With HSE, we obtain for lutetium tantalate (LuTaO4) (space group P2/c) (+1.6% uniaxial strain parallel to [010]) an average volume per atom of 12.5 Å³/atom. In the lab, unstrained LuTaO4 (P2/c) shows a volume of 11.92 Å³/atom (diffraction). Calculations on zinc-blende AlP (space group F-43m) with GFN1-xTB (tight binding) yield an average volume per atom of 21.5 Å³/atom. With r²SCAN, we obtain for TiNbRu3Ag (space group Amm2) an average volume per atom of 15.0 Å³/atom. Calculations on Zn2PdPt3Si4 (space group C2) with PET-OMat-S (machine-learned potential) yield an average volume per atom of 16.4 Å³/atom. With PET-OMAD-S+D3(BJ) (machine-learned potential), we obtain for gallium niobate (GaNbO4) (space group C2/m) an average volume per atom of 12.3 Å³/atom. As measured, GaNbO4 (C2) has a volume of 12.59 Å³/atom (diffraction). Calculations on hafnium tungstate (HfW2O8) (space group P-3m1) with SevenNet-l3i5+D3(BJ) (machine-learned potential) yield an average volume per atom of 16.6 Å³/atom. With HSE, we obtain for VNi (space group P4/nmm) an average volume per atom of 11.7 Å³/atom. With HISS, we obtain for CsK2TlCl4 (space group P2/m) an average volume per atom of 34.7 Å³/atom. With GGA-PBEsol, we obtain for Ti3NbPd2 (space group P4/mmm) an average volume per atom of 15.7 Å³/atom. Calculations on Mo3CuAl2 (space group Amm2) with r²SCAN (remark: doubtful: it relaxed to a cell whose proportions differ from the given one's by over 8%) yield an average volume per atom of 14.7 Å³/atom. Calculations on Ca6CuAu2Bi3 (space group Immm) with HISS yield an average volume per atom of 27.5 Å³/atom. With HSE, we obtain for Rh2NiAl3 (space group P4/mmm) an average volume per atom of 12.7 Å³/atom. With r²SCAN, we obtain for K3InI4 (space group I4/mmm) (+3% uniaxial strain along [100]) an average volume per atom of 45.1 Å³/atom. With SevenNet-l3i5 (machine-learned potential), we obtain for Pb4CdS4Se (space group R3m) an average volume per atom of 26.4 Å³/atom. With HSEsol, we obtain for In3GaP3As (space group R3m) an average volume per atom of 24.4 Å³/atom. With r2SCAN+rVV10, we obtain for ZrMoSe3Te (space group P3m1) (under an applied pressure of 2 GPa) an average volume per atom of 22.9 Å³/atom.